Calculated properties

| crystal | symmetry | case | expt. | theory | remark | result |
|---|---|---|---|---|---|---|
| ordered Hf₀.₂₅Zr₀.₅Ti₀.₂₅Si | Pm | -2% biaxial strain in the (001) plane | - | PET-OMAD-S (machine-learned potential) | - | V/N 16 Å^3/atom |
| rhombohedral antimony | - | -0.5% uniaxial strain along [11-20] | unstrained Sb (R-3m): volume = 30.21 Å³/atom (299 K, diffraction) | PET-MAD-S 1.6 (machine-learned potential) | - | V/N 32 Å^3/atom |
| NbW2Mo | Pm | - | - | SCAN | - | electronic DOS in a window of about ±0.4 eV centered on the Fermi energy 0.412 states/eV per atom |
| ordered Hf₀.₅Zr₀.₅SeTe | - | two-dimensional crystal, +6% uniaxial strain along a shortest lattice vector, other dimensions held | - | PET-MAD-S 1.6 (machine-learned potential) | - | E_strained − E_unstrained 25.18 meV atom⁻¹; σ2D (uniaxial, tensile positive) 2.892 N/m |
| In₃Al₃AsSb₅ | Pmm2 | +2% biaxial strain in the (001) plane | - | MACE-MPA-0+D3(BJ) (machine-learned potential) | - | V/N 31 Å^3/atom |
| Li₂GeTeO₆ | R3 | - | - | PBE | without LO-TO splitting | ω_max(Γ) 728 1/cm |
| Cs₂AgScF₆ | Fm-3m | on the lattice of Cs2AgGaF6 | - | MACE-MPA-0 (machine-learned potential) | - | compression modulus 50 GPa |
| Ru₂Pt | C2/m | - | - | r2SCAN | - | electronic DOS in a window of about ±0.2 eV centered on the Fermi energy 0.917 states/eV per atom |
| Mg₃PbF₈ | Pm-3m | - | - | PBE | - | enthalpy of formation -3.0 eV per atom |
| Pb₂HfSnO₆ | R3m | - | - | PBE | - | V/N 14 Å^3/atom |
| KCr3Mn4O12 | Im-3 | - | - | r2SCAN | - | net spin moment 1.1 μB per atom |
| Hf₂RuNi | I4/mmm | - | - | PBE | - | calculated band gap 0.0 eV |